At the LAK level, a (0001)-oriented beta-Sn$_{3}$N$_{4}$ surface (thickness t = 8.7 Å) (remark: doubtful: it includes the strain energy of another functional's geometry) shows an E$_{surf}$ of 1.86 J m⁻².
According to vdW-DF, a P-on-C substitution (P$_{\mathrm{C}}$) in Si$_{5}$C (P3m1, trigonal) (1 out of 4) (remark: doubtful: it includes the strain energy of another functional's geometry) has a substitutional energy of -1.86 eV.
At the vdW-DF2 level, Sc$_{3}$CuAu$_{2}$Si$_{3}$ (Amm2, orthorhombic) shows a computed E$_{gap}$ of 0.00 eV.
Experimentally, Mn2V2O7 (C2/m) has a volume of 12.85 Å³/atom (diffraction). At the LDA level, Mn2V2O7 (C2/m) shows a cell volume per atom of 11.5 Å³/atom.
In the lab, Sn0.5Pb0.5S (alloy, orthorhombic layered (SnS type), Pnma) shows a work function of 4.2 eV (film, (100) face, UPS). At the PBEsol level, a (110)-oriented SnPbS$_{2}$ surface (P4/mmm, tetragonal) (thickness t = 14.6 Å) shows a workfunction of 3.66 eV.
In the lab, CsAu (Pm-3m) shows a volume of 38.71 Å³/atom (diffraction). According to PET-OMAD-S (machine-learned potential), CsCl-type CsAu (Pm-3m, cubic) has a cell volume per atom of 36.0 Å³/atom.
According to PBEsol, NaSbSeTe (R3m, rhombohedral) has an E$_{f}$ of -0.54 eV atom⁻¹.
At the optB88-vdW level, a La-on-Ba substitution (La$_{\mathrm{Ba}}$) in BaAlSi (P-6m2, hexagonal) (1 out of 8) (remark: doubtful: it includes the strain energy of another functional's geometry) shows a substitutional energy of -0.07 eV.
According to PBE, NbWCN (Cm, monoclinic) has a D(E) averaged from about 0.2 eV below to about 0.2 eV above E$_{F}$ of 0.130 states/eV per atom.
At the PBE level, Y substituting for Hf in HfNb3C4 (R-3m) (1 in 4) shows a substitutional energy of 1.56 eV.
At the HSE06@PBE level, a (100)-oriented Ba$_{2}$CaB$_{2}$O$_{6}$ surface (C2/m, monoclinic) (thickness t = 12.6 Å) shows a computed lowest direct band-gap energy E$_{dir}$ of 4.463 eV.
According to PET-OMat-S (machine-learned potential), the (11-20) surface of Cd2SeTe (P3m1) (4.4 Å film) has an E$_{surf}$ of 0.15 J m⁻².